CaMnO6SrV (Pmmm) by MACE-MPA-0 (machine-learned potential) → volume 11.7 Å³ per atom
La3Fe2AlO9 (Cmmm) by LAK → net magnetic moment 0.65 μB per atom
TiRu3O8 (P2/m), -1% biaxial strain in the (001) plane by SevenNet-l3i5 (machine-learned potential) → energy relative to the unstrained cell 1.438 meV/atom, mean in-plane stress, positive in tension -2.073 GPa
manganese selenide (P63/mmc) by HSEsol → calculated smallest direct gap 2.319 eV, largest spin moment on one atom 4.325 μB [experiment: MnSe (F-43m): band gap = 3.4 eV (film)]
boron nitride, two-dimensional (2D) nanosheet, uniaxial Δa/a0 = -1.2%, with a the shortest lattice vector by LDA → lowest optical phonon at the zone centre (negative if imaginary) 816.7 cm⁻¹
MnFe2 (Fmmm), +1.5% shear strain between [001] and [100] by PW91 → density of states within about 0.2 eV of the Fermi level 1.087 states/eV per atom, mean Fermi velocity 3.005 10⁵ m/s, spin polarisation near the Fermi level 51.67 %, largest spin moment on one atom 2.281 μB, energy relative to the unstrained cell 1.321 meV/atom, shear stress 2.015 GPa
Nb2W2MoS10, sheet by PBEsol → work function 5.87 eV
CaHfLi2Sn4 (P4/mmm), using the CaHfAg2Sn4 cell parameters by WC (remark: doubtful) → density of states within about 0.2 eV of the Fermi level 0.389 states/eV per atom
Ca4PSbO (I4mm), +1.6% biaxial strain in the (001) plane by PBE+D3(BJ) → hole mass (harmonic mean over directions) 0.323 m_e, energy relative to the unstrained cell 4.811 meV/atom, mean in-plane stress, positive in tension 1.989 GPa
GaBAsP (R3m) by r²SCAN+rVV10 → hole mass (harmonic mean over directions) 0.220 m_e
CCrNZr (P4/mmm) by MACE-MPA-0 (machine-learned potential) (remark: without LO-TO splitting) → highest zone-center phonon frequency 549 cm⁻¹
AuSbTe2 (R3m) by PBEsol → formation energy -0.07 eV per atom
alpha-tin monoxide (P4/nmm) by r²SCAN+rVV10 → volume 17.1 Å³ per atom [experiment: volume = 17.46 Å³/atom (diffraction)]
Bi2BrCl4I, two-dimensional (2D) nanosheet, both in-plane lattice constants changed by +0.5% by HSE06@PBE → calculated band gap 3.86 eV
titanium dioxide (Fd-3m) by r²SCAN → calculated smallest direct gap 3.790 eV [experiment: TiO2 (anatase, I41/amd): smallest direct gap = 3.5 eV]
yttrium niobate (P-4m2) by r²SCAN (remark: doubtful) → mean electron effective mass 0.69 electron masses